When CdTe (F-43m) is measured, the volume is 34.01 Å³/atom (diffraction). With optB88-vdW, we obtain for hexagonal cadmium telluride a volume per atom of 36.8 Å³/atom.

With PBEsol, we obtain for GeSi5 (C2/m) a cell length a of 20.09 Å, a unit-cell parameter b of 3.870 Å, a unit-cell edge length c of 6.698 Å, a D$_{calc}$ of 2.882 g/cm^3, a nearest-neighbor distance averaged over all atoms of 2.357 Å and an interaxial angle β in the conventional cell of 109.5 deg.

Calculations on a Bi$_{Sb}$ center in In$_{3}$P$_{2}$Sb (No. 156) (1 out of 4) with HSE06 yield a computed occupied-unoccupied gap of 0.094 eV.

With PBE, we obtain for a (11$\bar{2}$0) slab of InAlNSb (No. 156) (9.7 Å thick film) a vacuum work function of 4.31 eV.

Calculations on a neutral V$_{Hf}$ center in tetragonal hafnium oxide (24-atom supercell, O-rich conditions) with SevenNet-l3i5 (machine-learned potential) yield a formation enthalpy of 5.98 eV.

With PBE, we obtain for a (100) slab of WTiO$_{4}$ (No. 44) (8.0 Å thick film) a nearest-neighbor distance averaged over all atoms of 1.870 Å, a slab thickness between the outermost nuclei of 6.418 Å and a shortest interatomic distance of 1.835 Å.

Calculations on Cd$_{5}$S$_{3}$Se$_{2}$ (No. 8) with PBEsol yield a cell length a of 7.246 Å, a unit-cell parameter b of 4.183 Å and a unit-cell edge length c of 17.27 Å.

With PBE, we obtain for Y$_{2}$GaN$_{3}$ (No. 146) (remark: doubtful: it includes the strain energy of another functional's geometry) a ΔH$_{f}$ of -1.25 eV/atom.

Calculations on NaSc2AgO4 (C2/m) with PBEsol yield a ΔH$_{f}$ of -2.58 eV/atom.

With MACE-MPA-0 (machine-learned potential), we obtain for Mn$_{3}$Pd$_{3}$Si$_{2}$Ge (No. 174) a volume per atom of 14.4 Å³/atom.

In the lab, BaSnO3 (Pm-3m) shows a band gap of 3.1 eV (perovskite). With HSE06, we obtain for cubic perovskite barium stannate a computed width of the largest electronic gap close to E$_{F}$ of 2.598 eV and a computed occupied-unoccupied gap of 2.598 eV.

As measured, AlPO4 (P3121) has a density of 2.56 g/cm³ (berlinite) and a = 4.942 Å (berlinite, 298 K, X-ray diffraction). Calculations on berlinite AlPO4 (P3121) with PBE yield a D$_{calc}$ of 2.451 g/cm^3, a nearest-neighbor distance averaged over all atoms of 1.574 Å, a cell length a of 5.061 Å, a unit-cell edge length c of 11.17 Å and an average distance from Al to its 4 nearest neighbors of 1.753 Å.

When HgTe (F-43m) is measured, the volume is 33.70 Å³/atom (diffraction). Calculations on mercury telluride (HgTe) (No. 154) with PBE yield a volume per atom of 33.1 Å³/atom.

Calculations on a neutral V$_{Al}$ center (site 1 of 3) in InAlN$_{2}$ (No. 156) (36-atom supercell, referenced to the pure elements) with PBEsol yield a formation enthalpy of 8.01 eV.

Calculations on HfSn3O8 (I-42m) with HSEsol (remark: doubtful: it includes the strain energy of another functional's geometry) yield a ΔE$_{mix}$ vs. P42/nmc HfO$_{2}$ and P42/nmc SnO$_{2}$ of -11.02 meV per atom.

With MACE-MPA-0+D3(BJ) (machine-learned potential), we obtain for a neutral Se vacancy (3-fold site) in Sb2Se2Te (R3m) (under +3% of biaxial strain in the (0001) plane, 35-atom cell, from the pure elements) a formation enthalpy of 1.33 eV.